Simulation summary

In experiments on Se (P3121), the band gap is 1.8 eV (298 K). At the TASK level, Se (No. 4) shows a calculated band gap of 0.75 eV. At the DFT-PBEsol level, Au3 Co3 Fe1 (No. 160) shows a density of electronic states g(E) within roughly 0.2 eV on either side of the Fermi level of 1.195 states/eV per atom, a near-E$_F$ spin polarization of -74.90 % and a highest spin magnetic moment among all atomic sites of 2.712 μ_B. At the rVV10 level, Fe4 Ir1 Ti1 (No. 216) (+2.4% axial strain along [001] at fixed cross-section) shows a strain energy of 6.363 meV atom⁻¹ and a uniaxial stress (+ tensile, − compressive) of 6.377 GPa. At the DFT-r2SCAN level, As2 In6 N1 P1 Sb2 (No. 8) (+2.4% biaxial (001) strain at constant perpendicular cell length) shows a density of electronic states g(E) within roughly 0.4 eV on either side of the Fermi level of 0.122 states/eV per atom, a strain energy of 12.33 meV atom⁻¹ and a mean in-plane stress (negative in compression) of 2.844 GPa. At the DFT-PBEsol level, Ti5Cu6Al (Immm) (+1.6% biaxial strain in the (010) plane, other dimensions held) shows a net magnetization of 0.31 μB/atom. According to DFT-HSE06, Ba1 O5 Pb1 Zr1 (No. 15) has a calculated band gap of 2.78 eV. According to SCAN0, Mg1 Mn1 Mo2 O8 (No. 3) has a highest spin magnetic moment among all atomic sites of 4.572 μ_B. According to DFT-PBEsol, Fe3B (Pnma) (+1.5% uniaxial strain along [001]) has a maximum distance from B to its first-shell neighbors of 2.513 angstrom and an average transverse strain of -0.462 %. At the SevenNet-l3i5 (machine-learned potential) level, Ag3 Au4 (No. 71) shows a formation energy of -0.05 eV atom⁻¹. According to r2SCAN-L, In3 Ni4 Sb1 Sn2 (No. 156) (-3.6% equibiaxial strain in (0001)) has a density of electronic states g(E) within roughly 0.2 eV on either side of the Fermi level of 0.360 states/eV per atom. According to DFT-HSE06, Fe1 S2 Sc4 Se1 (No. 10) has a cell volume per atom of 18.7 Å^3/atom. At the DFT-r2SCAN level, Al3 Lu9 O2 (No. 164) (using the Sc$_9$Al$_3$O$_2$ cell parameters) shows a density of electronic states g(E) within roughly 0.4 eV on either side of the Fermi level of 0.619 states/eV per atom. According to AM05, Ni1 Ti2 Zn5 (No. 139) has a density of electronic states g(E) within roughly 0.2 eV on either side of the Fermi level of 0.703 states/eV per atom. At the PET-MAD-S 1.6 (machine-learned potential) level, Ba1 I1 Se1 (No. 71) (remark: without LO-TO splitting) shows a highest Γ-point phonon frequency of 277 cm^-1. According to r2SCAN+SOC, In1 Pt2 Y2 (No. 127) (+3% equibiaxial strain in (001)) has a strain energy of 19.24 meV atom⁻¹ and a mean in-plane stress (negative in compression) of 4.618 GPa. At the HSE06+D3 level, Fe1 O4 (No. 15) (external pressure of 1.5 GPa) shows an E$_{onset}$ (α = 10 μm⁻¹) of 2.189 eV, a reflectivity at 589 nm of 30.57 %, a refractive index at a wavelength of 589 nm of 3.435, an imaginary part of the refractive index at 589 nm of 0.347, a refractive index at a wavelength of 193 nm of 1.935 and an imaginary part of the refractive index at 193 nm of 1.508. At the DFT-PBEsol level, Ba3 Li1 Mg4 (No. 123) shows a formation energy of -0.02 eV atom⁻¹. According to DD-RSH-CAM, alpha-UCdO$_4$ (+4.5% biaxial (0001) strain at constant perpendicular cell length) has a calculated smallest valence-to-conduction band gap at the same k-point of 4.537 eV. At the DFT-r2SCAN level, Hg2 Y3 (No. 123) (external pressure of 6 GPa) shows a cell length a of 3.583 angstrom, a lattice parameter c of 19.49 angstrom, a ρ$_{calc}$ of 8.862 g cm⁻³, a ⟨d$_{NN}$⟩ of 3.158 angstrom and a mean Hg-site bond distance (CN = 8) of 3.131 angstrom. At the rVV10 level, Ag1 Cu1 Pd1 Sn1 (No. 47) shows a cell volume per atom of 17.1 Å^3/atom. Experiment gives NbC (Fm-3m) a formation enthalpy of -33.2 kcal/mol (298 K). At the OFR2 level, NbC (F-43m) shows a formation energy of -0.13 eV atom⁻¹. According to DFT (LDA), Cu1 Ga1 O6 Si2 (No. 146) (-1% equibiaxial strain in (0001)) has a calculated band gap of 0.69 eV. In experiments on Nb1 O8 Rb3 (I-42m), the highest zone-centre phonon is 838 cm⁻¹ (powder, Raman). At the DFT-PBEsol level, Nb1 O8 Rb3 (No. 121) (remark: without LO-TO splitting) shows a highest Γ-point phonon frequency of 911 cm^-1. According to SevenNet-0 (machine-learned potential), Co7 Ti1 (No. 225) has a Hill-averaged shear modulus G$_H$ of 63.67 GPa, a Young's modulus E in the Hill approximation of 169.2 GPa, a stiffness matrix element C11 of 211.2 GPa, a stiffness matrix element C12 of 141.7 GPa, a stiffness matrix element C44 of 95.42 GPa and an isotropic Poisson ratio (VRH) of 0.329.